Calculated properties

compound & symmetry & system & theory & remark & result & experiment \\
\hline
CaPdIn$_2$(100) & Cmcm & terminated by CaPdIn$_2$ over CaPdIn$_2$ & DFT (r2SCAN) & - & tensile surface stress τ averaged over in-plane directions 0.8 N/m & - \\
KNaS & Pnma & phosphorus replacing sulfur & r²SCAN with HSE06 band edges & - & (3+/+) charge transition level above the VBM 0.50 eV; (3+/+) charge transition level below the CBM 3.11 eV; (+/0) charge transition level above the VBM 0.69 eV; (+/0) charge transition level below the CBM 2.92 eV; (0/-) charge transition level above the VBM 2.10 eV; (0/-) charge transition level below the CBM 1.52 eV & - \\
NiIr$_2$F$_9$(10-10) & P321 & terminated by F over F and IrF$_2$ & DFT (r2SCAN) & - & workfunction 7.11 eV & - \\
Ba2GaNbO6 & Fm-3m & self-trapped electron & DFT (r2SCAN) & - & trapping energy E$_{trap}$ 0.55 eV; level position below the CBM 1.45 eV; lattice distortion energy 0.90 eV & - \\
Ca2SiB2O7 & P-421m & P on Si's site & r²SCAN with HSE06 band edges & - & FWHM at 300 K of the luminescence from hole capture by a centre of charge -2 0.94 eV & - \\
ZnV$_2$O$_6$ (zinc metavanadate) & Pbcn & - & DFT (r2SCAN) & - & V/N 10.0 A^3/atom & ZnV2O6 (C2): volume 11.07 Å³/atom (diffraction) \\
La6Mg23Sb & Fm-3m & (111) surface, ending in 3 Mg over Mg and, on the other side, ending in 3 La over 3 Mg & DFT (r2SCAN) & - & mean E$_{surf}$ 0.89 J/m^2; tensile surface stress averaged over both faces and all in-plane directions 0.4 N/m & - \\
Na$_2$SiO$_2$(OH)$_2$·4H$_2$O & P-1 & hydrogen-site vacancy, 2i site at (0.28, 0.92, 0.44) & hybrid DFT (HSE06) & - & (+/0) charge transition level above the VBM 1.64 eV; (+/0) charge transition level below the CBM 4.77 eV; (0/-) charge transition level above the VBM 1.97 eV; (0/-) charge transition level below the CBM 4.43 eV & - \\
K2NaInSb2 & Cmce & (130) surface, ending in K over Sb, K, NaIn, Sb, K and Sb, from the bulk band edges & r²SCAN+rVV10 & - & electron affinity (EA) 1.81 eV & - \\
ilmenite lithium metaniobate & - & manganese replacing lithium, in the growth limit that most favours this defect & r²SCAN with HSE06 band edges & further charges may be stable & formation energy at the VBM for charge state -1 5.30 eV; formation energy at the VBM for charge state -2 9.85 eV; formation energy at the VBM for charge state -3 14.52 eV; formation energy at the VBM for charge state -4 19.78 eV & - \\
WC-type NbN & P-6m2 & - & DFT (r2SCAN) & - & shortest Nb–N bond length 2.23 Å & - \\
ordered ZnGe$_{0.5}$Si$_{0.5}$N$_2$ & I-4 & silicon antisite on the germanium site, in equilibrium with the competing phases the host would decompose into & r²SCAN with HSE06 band edges & - & midgap formation energy -0.04 eV & - \\
Ca$_2$Ti$_3$O$_8$ & C2/m & interstitial titanium & r²SCAN with HSE06 band edges & further charges may be stable & zero-phonon line energy E$_{ZPL}$ for capture of a hole by the defect with charge +3 3.43 eV; reorganisation energy λ for hole capture by a centre of charge +3 0.97 eV; average vibrational quantum for hole capture by a center of charge +3 73 meV; lower bound on the HR factor for hole capture at charge +3 13.2; classical hole capture barrier (q = +3) 1.57 eV; PL band maximum ħω_max for radiative capture of a VBM hole in charge state +3 2.46 eV & - \\
Sr$_2$Al$_6$O$_{11}$(010) & Pnnm & terminated by O over Al$_2$O$_2$, from the bulk band edges & DFT (r2SCAN) & - & VBM depth below vacuum 6.64 eV & - \\
cubic yttrium sesquioxide & Ia-3 & yttrium-site vacancy neighboring fluorine replacing oxygen & hybrid DFT (HSE06) & the host may rearrange around F_O–v_Y(+1) & E$_{bind}$ for (F$_{O}$-V$_{Y}$)$^{•}$ formed from F$_{O}^{•}$ + V$_{Y}^{×}$ (positive if bound) 0.90 eV & - \\
TeO3 & R-3c & (01-12) surface, ending in half a plane of O over O and Te, from the bulk band edges & DFT (r2SCAN) & - & electron affinity (EA) 8.25 eV & - \\
NbPd$_6$Au(101) & P4/mmm & terminated by a half layer of PdAu over 2 Pd & DFT (r2SCAN) & - & workfunction 4.81 eV & - \\
K$_2$NaCo(CN)$_6$(001) & P2$_1$/c & terminated by N over K and C, from the bulk band edges & DFT (r2SCAN) & - & electron affinity (EA) 2.22 eV & - \\
Mg$_3$SeS$_2$(001) & Immm & terminated by a half layer of MgSe over S & DFT (r2SCAN) & - & tensile surface stress τ averaged over in-plane directions 0.7 N/m & - \\
Ca$_4$SiN$_4$ & P2$_1$/c & hydrogen at an interstitial site & r²SCAN with HSE06 band edges & further charges may be stable & (+/-) charge transition level above the VBM 1.51 eV; (+/-) charge transition level below the CBM 0.96 eV & - \\
Ni(OH)2 & P-3m1 & (01-13) surface, ending in 0.5 H (out of NiH2) over half a plane of O, Ni0.5H0.5 (out of NiH2), half a plane of O, half a plane of O, Ni0.5H1.5 (out of NiH2), half a plane of O, O, NiH1.5 (out of NiH2) and O & r²SCAN+U+rVV10 & - & γ$_{surf}$ 0.63 J/m^2 & - \\
KCuZrSe$_3$(011) & Cmcm & terminated by Cu over 2 Se, from the bulk band edges & DFT (r2SCAN) & - & VBM depth below vacuum 4.83 eV & - \\
ordered ZnSn$_{0.5}$Ge$_{0.5}$P$_2$(101) & I-4 & terminated by a half layer of Zn over P & DFT (r2SCAN) & - & mean E$_{surf}$ 1.03 J/m^2; tensile surface stress averaged over both faces and all in-plane directions 1.3 N/m & - \\
AgCu$_2$NbSe$_4$ & P-42m & self-trapped hole polaron & r²SCAN+rVV10 & no self-trapped carrier was found & trapping energy E$_{trap}$ 0.00 eV & - \\